Calculated properties

crystal, symmetry, theory, remark, cell volume per atom [Å³ per atom], experiment
HfZrS3Te, Cm, r2SCAN+D3(BJ), -, 25.1, -
GaAlO3, R3m, GGA-PBEsol, -, 9.6, -
InGa2P3, Imm2, PET-MAD-S 1.6 (machine-learned potential), -, 21.9, -
cubic CsPbBr3, Pm-3m, MACE-MPA-0 (machine-learned potential), -, 43.5, volume = 40.45 Å³/atom (diffraction)
SnGeBi4Te8, Cm, PBE+D3(BJ), -, 32.3, -
Bi2Sb2Se3Te3, Cm, SevenNet-l3i5+D3(BJ) (machine-learned potential), -, 30.3, -
VCrSe2, P-3m1, SevenNet-0 (machine-learned potential), not the ground state, 17.8, -
In3AlSb2P2, Pmm2, GGA-PBE, -, 29.5, -
HfSnSi2O8, P1, GGA-PBE, -, 20.0, -
ScAgP2S6, P-31c, r2SCAN+D3(BJ), -, 21.0, volume = 21.28 Å³/atom (diffraction)
TiO2, P63/mmc, DFT-LDA, -, 23.6, "TiO2 (P42/mnm): volume = 10.39 Å³/atom (300 K, diffraction)"
AgAl3, P2/c, r²SCAN, -, 16.4, -